Computed values

SrZrF6 in P42/m / DFT-r2SCAN / atomic volume: 15 A^3/atom
Mg4OF6 in P63mc / r2SCAN+rVV10 / atomic volume: 10 A^3/atom
Li2MgTiO4 in I4/mmm / DFT-r2SCAN / atomic volume: 9 A^3/atom
ZrCoH3 in Cmcm, treated as non-magnetic / DFT-PBE / atomic volume: 8 A^3/atom
Hf3Pt15Sn2 in P4/mmm / DFT-PBE / atomic volume: 17 A^3/atom
V6O13 in C2/m / r2SCAN+U / atomic volume: 11 A^3/atom [expt.: volume 11.49 Å³/atom (diffraction)]
hexagonal Laves phase ReBe2 / DFT-PBE / atomic volume: 10 A^3/atom
CeSi2 in P6/mmm / BEEF-vdW / atomic volume: 20 A^3/atom
TiI2F2 in Immm, no spin / r2SCAN+D4 / atomic volume: 27 A^3/atom
CsCrBr2Cl in Cc / r2SCAN+rVV10 / atomic volume: 29 A^3/atom
Co3Rh4In in Im-3m / DFT-r2SCAN / atomic volume: 14 A^3/atom
Li2NiMnO4 in Imma / r2SCAN+U / atomic volume: 9 A^3/atom
AgAs2O6 in P3112 / DFT-r2SCAN / atomic volume: 11 A^3/atom
TaOs2Be in Fm-3m / DFT-PBE / atomic volume: 14 A^3/atom
Mg2AsN3 in Cmc21 / DFT-r2SCAN / atomic volume: 12 A^3/atom
CaLuRu2B4 in Pmc21 / DFT-r2SCAN / atomic volume: 12 A^3/atom
YCoGeH2 in P63/mmc / r2SCAN+rVV10 / atomic volume: 11 A^3/atom
CrSeCl in I41md / DFT-PBE / atomic volume: 22 A^3/atom
ZnF2 in R-3m, treated as non-magnetic / r2SCAN+rVV10 / atomic volume: 11 A^3/atom [expt.: ZnF2 (P42/mnm): volume 11.56 Å³/atom (diffraction)]
CaIr2Be2 in P4/nmm / DFT-r2SCAN / atomic volume: 15 A^3/atom
GaSbO4 in Pnc2 / r2SCAN+rVV10 / atomic volume: 11 A^3/atom
Cu3Ge4ReO12 in R-3 / DFT-r2SCAN / atomic volume: 10 A^3/atom
BaPdP2 in Cmcm / DFT-r2SCAN / atomic volume: 23 A^3/atom
Cs4NaBr3 in Im-3m / r2SCAN+rVV10 / atomic volume: 43 A^3/atom